## Rb3YAc2Te6 (C2/m)
r2SCAN+rVV10 results
volume: 41 Å³/atom

## AgLa₂SbS₅ (#36)
r2SCAN results
volume: 23 Å³/atom

## Ba2AgGa2 (C2/m)
r2SCAN results
volume: 32 Å³/atom

## InSc₆P₂Se₃ (#12)
r2SCAN results
volume: 21 Å³/atom

## Bi3InTe4 (Pm)
r2SCAN+rVV10 results
volume: 34 Å³/atom

## Rb3LiCu2F9 (P-3m1)
r2SCAN results
volume: 13 Å³/atom

## Mg₄Y (#87)
r2SCAN results
volume: 25 Å³/atom

## ordered Cs₀.₅Rb₁.₅MgSn (#6)
r2SCAN results
volume: 45 Å³/atom

## Ni₅Te₄O₁₂Br₂ (#15)
r2SCAN+U+rVV10 results
volume: 15 Å³/atom
measured: volume 15.45 Å³/atom (diffraction)

## ScY₂Rb₃O₆ (#12)
r2SCAN results
volume: 16 Å³/atom

## Ni2Pd4Zn (C2/m)
r2SCAN results
volume: 14 Å³/atom

## Ir₄Mg₂Sc₂B (#139)
r2SCAN results
volume: 15 Å³/atom

## NpLa₂O₆ (#12)
r2SCAN results
volume: 14 Å³/atom

## Ti2ICl3 (Pmn21)
r2SCAN+U+rVV10 results
volume: 27 Å³/atom

## Nd4S3Br6 (C2/c)
r2SCAN+rVV10 results
volume: 28 Å³/atom
measured: volume 27.52 Å³/atom (diffraction)

## Ga₅Sr₂Ge (#63)
r2SCAN results
volume: 23 Å³/atom

## CrTa₃ (#71)
r2SCAN results
volume: 16 Å³/atom

## CrMo2S4 (C2/c)
r2SCAN results
volume: 17 Å³/atom
measured: CrMo2S4 (Cc): volume 16.10 Å³/atom (diffraction)

## MgCaS₂ (#123)
r2SCAN results
volume: 21 Å³/atom

## Ni₃Zr (#166)
r2SCAN results
volume: 13 Å³/atom
measured: Ni3Zr (P63/mmc): volume 13.27 Å³/atom (diffraction)

## HI₃O₈ (#14)
r2SCAN+rVV10 results
volume: 13 Å³/atom
measured: volume 13.78 Å³/atom (299 K, diffraction)

## ordered K₀.₅Li₀.₅IBr₃ (#1)
r2SCAN+rVV10 results
volume: 34 Å³/atom

## Au4Si (C2221)
r2SCAN results
volume: 18 Å³/atom

## Ti₂Ge (#62)
r2SCAN results
volume: 16 Å³/atom

## Sn₅La₃ (#63)
r2SCAN results
volume: 29 Å³/atom

## WMo2 (P-3m1)
r2SCAN results
volume: 16 Å³/atom

## FeZr₂P (#11)
r2SCAN results
volume: 17 Å³/atom

## TaPtNiO₆ (#102)
r2SCAN+U results
volume: 11 Å³/atom

## Au₂EuLa (#11)
r2SCAN results
volume: 27 Å³/atom

## NpNaPo₂ (#166)
r2SCAN+rVV10 results
volume: 35 Å³/atom

## CrYB₄ (#55)
r2SCAN results
volume: 10 Å³/atom
measured: volume 9.87 Å³/atom (diffraction)

## HfZr2Ru5Si2 (P4/mbm)
r2SCAN results
volume: 16 Å³/atom